Crystal	Symmetry	Case	observed	Functional	Remark	Result
VBe₂C₂	P3̄m1	H interstitial	-	DFT (r2SCAN)	-	binding energy of one added H atom -1.37 eV; volume that one added H atom takes up 4.4 Å³; change of the cell's net moment with one H atom added 0.05 μB
KSc₂ThTe₂	P4/mmm	(001) slab	-	DFT (r2SCAN)	-	surface energy 0.32 J/m2
CuBe₂AlTe₄	I4̄2m	H interstitial	-	the study of a defect (r²SCAN, against HSE06's band edges)	-	defect's formation energy in mid-gap, under the growth that favours it 1.50 eV
LuRhO₃	R3c	-	-	DFT (r2SCAN)	-	bulk modulus 181 GPa
BaY₂O₄	P2/m	-	-	DFT (r2SCAN)	-	formation energy -3.44 eV/atom
Ba₃V₆O₁₇(O₂)	P1	-	-	DFT (r2SCAN)	-	shear modulus 24 GPa; Young's modulus 64 GPa
Sc₅Ti₄N₇	Cm	-	-	DFT (r2SCAN)	-	density 4.51 g/cm³; energy above competing phases 69 meV/atom; cohesive energy 6.36 eV/atom; states at Fermi level 0.33 per eV per atom
RuO₂	Pbcn	-	-	DFT (r2SCAN)	-	shear modulus 99 GPa; Young's modulus 262 GPa
SrB₂S₄	Cccm	substitutional K impurity at the Sr site	-	r²SCAN, against HSE06's band edges	-	defect's donor level, below the conduction-band bottom 2.82 eV; defect's acceptor level, above the valence-band top 0.65 eV; defect's deepest level, from the nearer band edge 0.65 eV
Tl₂SrO₂	P6₃mc	-	-	rev-vdW-DF2	-	density 8.33 g/cm³; energy above competing phases -41 meV/atom
ScWC₂	R3̄m	-	-	DFT (r2SCAN)	-	theoretical band gap 0.00 eV
Sr8Ti7O20(O2)2	Aea2	-	-	r²SCAN+U	-	formation energy -3.25 eV/atom
Sc₃₅GeN₃₁	P4mm	-	-	DFT (r2SCAN)	-	density 4.23 g/cm³; energy above competing phases 45 meV/atom; cohesive energy 6.39 eV/atom; states at Fermi level 0.20 per eV per atom
dhcp La	-	(0001) slab	-	DFT (r2SCAN)	on the second side of (0001)	barrier to splitting gaseous CH4 in r2SCAN 0.85 eV; energy of CH4's fragments side by side in r2SCAN -0.76 eV; transition-state energy for splitting CH4 in r2SCAN 0.85 eV
Nb₃Mo₃Hg	P4/nmm	-	-	DFT (r2SCAN)	-	bulk modulus 162 GPa
BaCuInS3	Pmn21	(010) surface	-	r²SCAN+rVV10	-	surface energy 0.37 J/m2
BaSr2CuSbTe2	P63/mmc	-	-	r²SCAN+rVV10	-	net magnetic moment 0.00 μB/atom
K2Nd18Te21	P-62m	-	-	r²SCAN+rVV10, for its lowest face	-	surface energy 0.30 J/m²; work function 1.60 eV
Sr2(AsO4)Cl	Cmce	-	-	a search for surface states (r²SCAN)	-	theoretical reach of empty surface states into the gap 0.00 eV; theoretical reach of filled surface states into the gap 0.13 eV; theoretical part of the gap that surface states fill 0.13 eV
TaS₂	P6̄2c	-	-	r²SCAN+rVV10	-	barrier to sliding 0.40 meV/Å²; barrier to sliding, at the harder gap if there are two 0.40 meV/Å²
LaY3O6	R3	-	-	DFT (r2SCAN)	-	shear modulus 59 GPa; Young's modulus 155 GPa
HfTi₂Ga	P3̄m1	-	-	DFT (r2SCAN)	-	net magnetic moment 0.00 μB/atom
GdNi3	P63/mmc	-	GdNi3 (R-3m): net moment = 1.64 μB/atom (roughly)	DFT (r2SCAN)	-	net magnetic moment 1.63 μB/atom
TlF	Pm-3m	-	TlF (Pbcm): cohesive energy = 582 kJ/mol, or 3.02 eV per atom (heats of formation); TlF (orthorhombic, Pbcm): density = 8.36 g/cm³	DFT (r2SCAN)	-	density 9.79 g/cm³; cohesive energy 3.25 eV/atom
In3SbAsP	Cm	-	-	r²SCAN+rVV10	-	volume 29.2 Å³/atom
Os₂TiGe	Fm3̄m	-	-	hybrid DFT (HSE06)	-	theoretical least direct gap 0.75 eV; theoretical band gap with spin-orbit coupling 0.52 eV; density 14.92 g/cm³; energy above competing phases -58 meV/atom
Sc₃WN₅	R3̄	-	-	DFT (r2SCAN)	-	formation energy -1.49 eV/atom
TlAgCdTe₂	Pnma	(201) slab	-	r²SCAN+rVV10	may be polar	surface energy 0.39 J/m2
Os₃Ir	P6₃/mmc	-	-	DFT (r2SCAN)	-	volume 14.1 Å³/atom
BiTaO4	C2/c	-	-	DFT (r2SCAN)	-	formation energy -2.39 eV/atom
Cs3Ga9Al4As10	Pm-3	-	-	r²SCAN+rVV10	-	bulk modulus 56 GPa
tetragonal AgInSe₂	-	-	band gap = 1.24 eV (chalcopyrite, direct), band gap = 1.25 eV (chalcopyrite), density = 5.81 g/cm³ (chalcopyrite, X-ray)	r²SCANh	-	theoretical least direct gap 0.97 eV; theoretical band gap with spin-orbit coupling 0.92 eV; density 5.65 g/cm³; energy above competing phases -41 meV/atom